Computed values

r²SCAN+U run on CaMnRh2O6 [P6_3/mcm] finished: volume = 12.9 Å³ per atom
r²SCAN+rVV10 run on BaGaAlTe4 [P4/nbm] finished: volume = 34.8 Å³ per atom
DFT-r2SCAN run on K4Pb3O8 [R-3m] finished: volume = 16.2 Å³ per atom
DFT-r2SCAN run on TiFe5Si4 [I4/mmm] finished: volume = 10.6 Å³ per atom
r²SCAN+D4 run on Li3MoCl6 [R3m] finished: volume = 19.9 Å³ per atom
r²SCAN+rVV10 run on MgMn4Te5 [C222_1] finished: volume = 24.6 Å³ per atom
DFT-HSE06 run on Ba2HfGeO6 [Fm-3m] finished: volume = 13.0 Å³ per atom
DFT-r2SCAN run on TiWMoB6 [R3m] finished: volume = 8.9 Å³ per atom
DFT-PBE run on NiS3 [P21] finished: volume = 24.8 Å³ per atom
r²SCAN+U+rVV10 run on WTe2Cl6 [P-1] finished: volume = 27.7 Å³ per atom [observed: volume = 28.14 Å³/atom (diffraction)]
DFT-r2SCAN run on Ba4N2Te [P2/m] finished: volume = 34.2 Å³ per atom
BEEF-vdW run on EuBrF [P4/nmm] finished: volume = 23.3 Å³ per atom
DFT-r2SCAN run on Ca3B2N4 [C2/m] finished: volume = 14.6 Å³ per atom
r²SCAN+D4 run on HgIBr [Pc] finished: volume = 36.8 Å³ per atom
r²SCAN+U run on Ba3Y2Fe3O12 [P1] finished: volume = 14.0 Å³ per atom
DFT-r2SCAN run on LiNiO2 (lithium nickel dioxide) [C2/c] finished: volume = 8.3 Å³ per atom
r²SCAN+U run on Fe4SiO5(PO4)F [P2/m] finished: volume = 12.5 Å³ per atom
DFT-r2SCAN run on Ta2Co2NiSi [C2/m] finished: volume = 12.6 Å³ per atom
r²SCAN+rVV10 run on TlPO4 (thallic phosphate) [I-4] finished: volume = 14.3 Å³ per atom [observed: TlPO4 (Cmcm): volume = 12.73 Å³/atom (diffraction)]
DFT (LDA) run on LiPb2O2Cl [Cm] finished: volume = 19.7 Å³ per atom
DFT-r2SCAN run on Hf2TeS3 [P3m1] finished: volume = 25.7 Å³ per atom
DFT-r2SCAN run on LiLaMgSb2 [P3m1] finished: volume = 28.8 Å³ per atom
r²SCAN+rVV10 run on LaAlCrS4 [I-4] finished: volume = 22.2 Å³ per atom
DFT-r2SCAN run on La3Cu2Br2 [P-6m2] finished: volume = 27.1 Å³ per atom